Simulation summary

BaTiV$_2$O$_8$ [P-3m1] | HSE06 | calculated energy gap 3.8 eV
hcp gold [P6$_3$/mmc], started as hcp | GW (G₀W₀@PBE) | calculated energy gap 0.0 eV; vs measured: Au (Fm-3m): band gap 0 eV (a metal, no gap)
MgPbHg$_2$S$_4$ [Cm] | HSE06 | calculated energy gap 1.0 eV
Be$_2$CdZnSe$_4$ [R3m] | DD-r2SCANH | calculated energy gap 2.9 eV
CsLaTl$_2$I$_6$ [R3], on the lattice of RbLaTl2I6 | MS1 | calculated energy gap 3.1 eV
Sc2BiSe [R-3m] | MS-B86bl | calculated energy gap 0.0 eV
GaAl$_5$N$_5$As [Cm] | PBEsol | calculated energy gap 0.0 eV
boron nitride (BN) [Fmm2], at 0.5 GPa | GLLB-SC | calculated energy gap 5.9 eV; vs measured: BN (hexagonal, P63/mmc) at ambient pressure: band gap 6.4 eV (approximate)
ordered MgS$_{0.5}$Se$_{0.5}$ [R-3m] | HSE06 | calculated energy gap 2.9 eV
CaLiBi [I4/mmm], on the lattice of CaMgBi | HSE12+SOC | calculated energy gap 0.0 eV
Pb2Ge2STe3 [R3m], +1.2% biaxial strain in the (0001) plane | HLE17 | calculated energy gap 1.3 eV
Cu$_2$MgSnSSe$_3$ [Cm] | HSE06 | calculated energy gap 1.1 eV